Simulation summary

Formula; Space group; System; Theory; V/N [A^3/atom]; measured
GaN; #194; -; PBE+rVV10L; 16.0; GaN (P63mc): volume = 11.52 Å³/atom (diffraction)
SrIn2Al2; #44; -; PBEsol; 24.9; -
B2 NiAl; #221; +0.8% biaxial strain in the (110) plane; PBEsol; 11.9; unstrained NiAl (Pm-3m): volume = 11.96 Å³/atom (diffraction)
Hf4Co7Ge6; #229; -; PET-OMat-S (machine-learned potential); 14.2; -
GaSc4Al2N7; #107; +1.5% biaxial strain in the (110) plane; PBE; 10.8; -
CoNiIn; #156; -; PBEsol; 13.3; -
CoSi; #59; -; PBEsol; 10.9; -
ZrSiO4; #216; -; LAK; 23.4; ZrSiO4 (I41/amd): volume = 10.94 Å³/atom (diffraction)
Sr2HfTiO6; #123; -; PET-OMat-S (machine-learned potential); 13.2; -
WMoRu6; P-6m2; -; PBEsol; 13.8; -
TiNbSi4; #22; -; PBEsol; 14.1; -
tetragonal LaOCl; -; -; PBEsol; 18.9; volume = 19.47 Å³/atom (293 K, diffraction)